According to r2SCAN-L, trigonal MnNi3Ga2 in P-3m1, #164 has a density of electronic states g(E) within roughly 0.2 eV on either side of the Fermi level of 0.586 states/eV per atom, a spin polarisation of the electronic states near the Fermi level of -24.76 % and a largest local magnetic moment (spin contribution) of 3.547 μB.
At the mBEEF level, SrMg2P2 in P-3m1 shows a theoretical direct band gap of 2.893 eV.
According to PBEsol, the (010) surface plane of orthorhombic ordered Sn0.25Ge0.75 in Pmm2, #25 (13.7 Å layer with hydrogen surface passivation) has a density of electronic states g(E) within roughly 0.2 eV on either side of the Fermi level of 0.033 states/eV per atom and a γ (relative to bulk and molecular H2) of 0.341 J m-2.
According to TASK, the (100) surface plane of orthorhombic Al5P2AsSb2 in Imm2, #44 (thickness t = 8.2 Å) has an ionization potential (IP) of 5.6 eV.
At the PBEsol level, tetragonal CuInSnTe4 in I-4, #82 shows a mean atomic volume of 32 Å^3/atom.
At the r2SCAN level, a Te dopant on an I site (next to 1 Bi, 4 I, 4 O and 4 Y) in a sheet of YBiO2I2 (on 1 of 8 sublattice sites) shows a substitutional energy of 2.2 eV.
At the PBEsol level, trigonal HfZr2TaN4 in P3m1, #156 shows a density of electronic states g(E) within roughly 0.4 eV on either side of the Fermi level of 0.329 states/eV per atom.
According to AM05, tetragonal Ag12SnGeS2O16 in I-4m2, #119 (remark: doubtful: it includes the strain energy of another functional's geometry) has a ΔEf of -0.7 eV/atom.
At the PBEsol level, the (001) surface of AuCuSeS3 in P21/m (22.9 Å film) shows an ionization potential (IP) of 5.0 eV.
At the r2SCAN level, I substituting for S (site 2 of 3) in Cd6S5Se in C222 (1 in 10) shows a lattice parameter a of 6.021 angstrom, a unit-cell parameter b of 18.02 angstrom, a unit cell dimension c of 6.013 angstrom, an average bond length at the dopant site (4 nearest neighbors) of 2.998 angstrom and a lattice volume change on a per-atom basis of 4.829 %.
At the HSE06 level, the (11-20) surface plane of trigonal potassium chromium disulfide in P-3m1, #164 (thickness t = 5.4 Å) shows a conduction band minimum below the vacuum level of 3.0 eV.
At the HSE06 level, cadmium germanium diphosphide chalcopyrite shows a theoretical max. energy gap near EF of 1.676 eV and a theoretical electronic gap between occupied and empty levels of 1.676 eV. Experimentally, it has a band gap of 1.8 eV.
According to r2SCAN+SOC, the (11-20) surface plane of trigonal La2Pt3PdSn2 in P3m1, #156 (thickness t = 11.5 Å) has a WF of 3.7 eV.
According to HSE06, the (001) surface plane of triclinic copper(II) tantalate in P-1, #2 (thickness t = 17.8 Å) (remark: not the ground state) has a magnetization M of 0.1 μB/atom.
According to r2SCAN, Ta4Se3S3 in Pm has a mean atomic volume of 19 Å^3/atom.
At the PBEsol level, VHf2TaC4 in R-3m shows a bulk elastic modulus of 287 GPa.
At the MGGAC level, tetragonal lithium selenogallate in I-42d, #122 shows a strong-absorption edge at α = 10 × 10⁴ cm⁻¹ of 4.072 eV, a reflectivity R(λ = 589 nm) of 15.68 %, a RI at 589 nm of 2.311, a k (589 nm) of 0.000, a RI at 193 nm of 2.422 and a k (193 nm) of 1.522.
According to HSE06, the (110) surface plane of tetragonal VNi in P4/nmm, #129 (thickness t = 10.4 Å) has a WF of 4.6 eV.
According to PBEsol, the (001) surface plane of monoclinic thallium(I) metaphosphate in P21/c, #14 (thickness t = 6.0 Å) has a conduction band minimum below the vacuum level of 2.6 eV.
According to PBEsol+SOC, Pd substituting for Si in chalcopyrite MgSiP2 in I-42d (1 in 16) has a cell spin magnetic moment of 1.946 μB, a largest local magnetic moment (spin contribution) of 0.414 μB and a maximum absolute local orbital moment of 0.011 μB.
At the vdW-DF2 level, the (110) surface plane of tetragonal Co2PtNiAl2 in P4mm, #99 (thickness t = 5.9 Å) shows a WF of 5.2 eV.
According to mTASK, monoclinic AgGaP2S6 in C2, #5 has a CBM effective mass of 0.69 m_0.
According to HSE06, the (100) surface plane of tetragonal HfGeSe in P4/nmm, #129 (thickness t = 7.4 Å) has a theoretical VBM–CBM gap of 0.2 eV.
At the PBEsol level, the (10-10) surface plane of hexagonal MgYAu2 in P63/mmc, #194 (thickness t = 4.0 Å) shows a density of electronic states g(E) within roughly 0.2 eV on either side of the Fermi level of 0.641 states/eV per atom.
According to SG4, Hg2Zn3CdS2Se4 in P1 has a CBM effective mass of 0.05 m_0.
According to LDA, a Sb dopant on a Te site (site 2 of 6) in monoclinic Hg7SeTe6 in Cm, #8 (on 1 of 18 sublattice sites) has a theoretical electronic gap between occupied and empty levels of 0.000 eV.
According to PBEsol+D3(BJ), monoclinic Ag7AuGa2Sb in Cm, #8 (remark: doubtful: it includes the strain energy of another functional's geometry) has an energy relative to the composition-weighted average of Au8Ga2Sb and Ag8Ga2Sb in their C2/m forms of -20.71 meV per atom.
At the HSE12s level, the (010) surface plane of monoclinic Sr2AgAl in P21/m, #11 (thickness t = 9.3 Å) shows a theoretical VBM–CBM gap of 0.0 eV.
At the PBEsol level, the (100) surface plane of tetragonal CoAlGe in P4/nmm, #129 (thickness t = 7.8 Å) shows a density of electronic states g(E) within roughly 0.2 eV on either side of the Fermi level of 0.658 states/eV per atom and a largest local magnetic moment (spin contribution) of 0.000 μB.
According to PBEsol, rhombohedral Ru2Rh2Co3 in R3m, #160 has a magnetization M of 0.8 μB/atom.
According to HSE06, the (100) surface of CaIr2SiGe in P4/nmm (6.2 Å film) has a WF of 4.1 eV.
At the r2SCAN level, a neutral Ge vacancy in GeAl2O4 in Ama2 (42-atom cell) shows a theoretical max. energy gap near EF of 3.732 eV and a theoretical electronic gap between occupied and empty levels of 0.902 eV.